{"compound": "BiSbSeTe2", "space_group": "#160", "method": "DFT-HSE06", "calculated smallest direct gap [eV]": 0.273}
{"compound": "SnAl2SiO6", "space_group": "#146", "method": "HSE06@PBE", "calculated smallest direct gap [eV]": 3.436}
{"compound": "low cristobalite (SiO2)", "method": "PBE0@PBE", "calculated smallest direct gap [eV]": 8.171, "measured": "SiO2 (P42/mnm): optical gap = 8.75 eV (single crystal, 290 K, optical absorption threshold)"}
{"compound": "GaB3N2As2", "space_group": "Pmm2", "system": "at 8 GPa", "method": "HSEsol", "calculated smallest direct gap [eV]": 1.250}
{"compound": "Cd3SnS2Se2", "space_group": "#156", "method": "DFT-HSE06", "calculated smallest direct gap [eV]": 1.663}
{"compound": "matlockite-type YOCl", "method": "HSE06@PBE", "calculated smallest direct gap [eV]": 6.705}
{"compound": "Ag2H2OSe", "space_group": "#6", "system": "+1.5% shear strain between [010] and [100]", "method": "DFT-PBEsol", "remark": "doubtful: the gap is so narrow that the bands may be crossed or inverted", "calculated smallest direct gap [eV]": 0.057}
{"compound": "S", "space_group": "#154", "system": "-1.5% uniaxial strain along [1-100]", "method": "DFT-HSE06", "calculated smallest direct gap [eV]": 3.154}
{"compound": "wurtzite CuCl", "space_group": "P63mc", "system": "+3% biaxial strain in the (0001) plane", "method": "B3LYP", "calculated smallest direct gap [eV]": 2.069, "measured": "unstrained CuCl (zincblende, F-43m): band gap = 3.4 eV"}
{"compound": "WMo3O8", "space_group": "#187", "system": "-1% uniaxial strain along [1-100]", "method": "rev-vdW-DF2", "calculated smallest direct gap [eV]": 1.244}
{"compound": "ScInAl2O6", "space_group": "R3", "method": "TPSS", "calculated smallest direct gap [eV]": 3.699}
{"compound": "SiGe", "space_group": "#187", "system": "-1.5% biaxial strain in the (10-10) plane", "method": "DFT (LDA)", "remark": "doubtful: the gap is so narrow that the bands may be crossed or inverted", "calculated smallest direct gap [eV]": 0.505}